Simulation summary

AuMn [Pm-3m] by DFT (PBE) => mean atomic volume 17 Å³ per atom
AlB$_{5}$As$_{6}$ [Amm2], under 1 GPa by PBE+D3(BJ) => mean atomic volume 18 Å³ per atom
rubidium gold sulfide (RbAu$_{3}$S$_{2}$) [C2/m] by DFT (PBE) => mean atomic volume 30 Å³ per atom
Bi$_{3}$SbTe$_{6}$ [R3m], biaxially strained by +2% in the (0001) plane by GFN1-xTB (tight binding) => mean atomic volume 31 Å³ per atom
GeSiO$_{4}$ [Fmmm], under 12 GPa by DFT (PBE) => mean atomic volume 18 Å³ per atom
zinc oxide [Cmc2$_{1}$] by MACE-MPA-0 (machine-learned potential) => mean atomic volume 12 Å³ per atom; vs lab value: ZnO (P63mc): volume = 11.90 Å³/atom (298 K, diffraction)
Pb [Fm-3m] by DFT (PBE) => mean atomic volume 32 Å³ per atom; vs lab value: volume = 30.32 Å³/atom (diffraction)
WC-type niobium nitride by DFT (PBE) => mean atomic volume 11 Å³ per atom; vs lab value: volume = 10.44 Å³/atom (diffraction)